Computed values

Calculations on K2PtCl6-type TiRb2Cl6 with PBEsol yield a cell volume per atom of 27 Å3/atom. As measured, it has a volume of 27.13 Å³/atom (diffraction).

With PBE, we obtain for wurtzite BP (-1% (0001) biaxial strain) a cell volume per atom of 12 Å3/atom. Measurements on unstrained BP (F-43m) find a volume of 11.77 Å³/atom (diffraction).

Calculations on CsCl-type AlCo (at 10 GPa) with vdW-DF-cx yield a cell volume per atom of 11 Å3/atom.

Calculations on ordered CdTe0.25Se0.75 (P-43m) with PBEsol yield a cell volume per atom of 30 Å3/atom.

Calculations on ordered Hf0.5Zr0.25Ti0.25N (I-4m2) with r2SCAN yield a cell volume per atom of 11 Å3/atom.

Calculations on wurtzite ZnS (-2% (0001) biaxial strain) with Stillinger-Weber (force field) yield a cell volume per atom of 19 Å3/atom. In experiments on unstrained ZnS (P63mc), the volume is 19.81 Å³/atom (diffraction).

With PBEsol, we obtain for Cu2CoTi (P4mm) a cell volume per atom of 12 Å3/atom.

With PBEsol, we obtain for epsilon-CoSi a cell volume per atom of 11 Å3/atom.

With LDA, we obtain for chalcopyrite LiGaTe2 (I-42d) a cell volume per atom of 28 Å3/atom.

Calculations on rock-salt CaS (Fm-3m) (under uniaxial strain of +1.2% in the [001] direction) with PBE+D3(BJ) yield a cell volume per atom of 23 Å3/atom. When unstrained CaS (Fm-3m) is measured, the volume is 23.03 Å³/atom (diffraction).

Calculations on diamond cubic Si (at 6 GPa) with PBEsol yield a cell volume per atom of 19 Å3/atom. In the lab, Si (Fd-3m) at ambient pressure shows a volume of 20.02 Å³/atom (298 K, diffraction).

Calculations on half-Heusler LiZnAs (F-43m) (at 8 GPa) with PBEsol+D3 yield a cell volume per atom of 15 Å3/atom.